[r2SCAN+D3(BJ)] triclinic C6H10ClNO2 [No. 2]: me* = 4.21 m_0
[MS2] tetragonal AuAlS2 (gold aluminum sulfide) [No. 122] (remark: doubtful: it includes the strain energy of another functional's geometry): ΔHf = -0.60 eV/atom
[HSE] monoclinic MnAuSe4 (manganese gold selenide) [No. 10], moments aligned ↑↑↓: magnetization M = 0.19 μB per atom
[revM06] trigonal MgCd3Zn2S6 (magnesium cadmium zinc sulfide) [No. 156]: calculated VBM–CBM gap = 3.93 eV
[MACE-MPA-0 (machine-learned potential)] trigonal CsLiIrCl6 (cesium lithium iridium chloride) [No. 149] (remark: without LO-TO splitting): top zone-centre optical mode = 323 1/cm
[HSE] rhombohedral PbIn2SnO6 (lead indium tin oxide) [No. 148], at 3 GPa: me* = 0.30 m_0
[PBEsol+D3] monoclinic Zn2Si2P3Sb [No. 5], cell parameters taken from Zn2Si2P3As: me* = 0.29 m_0
[rev-vdW-DF2] monoclinic BF2 [No. 14], at 1 GPa: mean atomic volume = 12.1 Å³ per atom; vs observed: BF2 (P21/c) at ambient pressure: volume = 14.07 Å³/atom (diffraction)
[HSE] monoclinic AgNaZn3O4 (silver sodium zinc oxide) [No. 8]: calculated direct band gap = 1.849 eV
[SevenNet-l3i5 (machine-learned potential)] tetragonal Co2IrNi3Ga2 intermetallic [No. 115] (remark: without LO-TO splitting): top zone-centre optical mode = 245 1/cm
[MACE-MPA-0 (machine-learned potential)] hexagonal InGaSe3 (indium gallium selenide) [No. 194]: single-crystal elastic constant C44 = 19.32 GPa, Poisson's ratio νH in the Hill approximation = 0.411
[HSE06+D3] rhombohedral C4Cl6 [No. 166], at 4.5 GPa: unit-cell parameter a = 8.748 Å, cell length c = 8.234 Å, ρ = 2.380 g cm⁻³, mean nearest-neighbour distance = 1.583 Å, Cl-site bond distance averaged over the first neighbor shell = 1.753 Å
[r²SCAN] orthorhombic Sr2IrRhZn4 intermetallic [No. 38], cell parameters taken from Ca2IrRhZn4: mean nearest-neighbour distance = 2.624 Å, Sr-site bond distance averaged over the first neighbor shell = 3.274 Å
[HSE] GaB3NPAs2 [Cm]: me* = 0.40 m_0
[r²SCAN] hexagonal Hf3Sn intermetallic [No. 194] (remark: doubtful: the cell is unstable against strain in DFT): single-crystal elastic constant C11 = 105.8 GPa, single-crystal elastic constant C12 = 183.0 GPa, single-crystal elastic constant C13 = 70.99 GPa, single-crystal elastic constant C33 = 218.7 GPa, single-crystal elastic constant C44 = 44.73 GPa
[GGA-PBEsol] tetragonal TaNbTi4Mo2 intermetallic [No. 115]: mean atomic volume = 16.2 Å³ per atom
[PET-OMat-S (machine-learned potential)] PbSn2HgTe4 [Imma], Imma order with 62% unlike pairs: Voigt–Reuss–Hill shear modulus = 13.14 GPa, E_VRH = 35.40 GPa, ω_max(Γ) of the simulation cell = 120.8 1/cm, energy relative to the P2/m ordering = 2.090 meV per atom, Poisson's ratio νH in the Hill approximation = 0.347, speed of sound (longitudinal, polycrystalline) = 2.763 km/s
[HSE] Nb2V2Cr6CoNi [P2/m]: calculated VBM–CBM gap = 0.00 eV
[MACE-MPA-0 (machine-learned potential)] monoclinic InAl3BAs5 [No. 8]: ΔHf = -0.21 eV/atom
[WC] orthorhombic Co3GeSi [No. 63], biaxial ε∥ = -0.8%, (001) plane: mean density of states in a window of roughly ±0.2 eV centred on EF = 0.590 states/eV per atom, spin polarization near the Fermi level = -8.97 %, maximum spin magnetic moment on a single atom = 0.550 μ_B
[BEEF-vdW] hexagonal UAu2 intermetallic [No. 191] (remark: not the ground state; doubtful): mean atomic volume = 21.7 Å³ per atom; vs observed: volume = 20.31 Å³/atom (diffraction)
[r²SCAN] trigonal V2Sn3Se10 (vanadium tin selenide) [No. 164], at 4 GPa: magnetization M = 0.15 μB per atom
[HSE] orthorhombic Co3Pd4Ni intermetallic [No. 25], +0.5% [010] uniaxial strain: mean density of states in a window of roughly ±0.2 eV centred on EF = 0.384 states/eV per atom, spin polarization near the Fermi level = -47.47 %, maximum spin magnetic moment on a single atom = 2.438 μ_B
[r²SCAN] monoclinic Ni2AgSn6 intermetallic [No. 12]: ΔHf = 0.05 eV/atom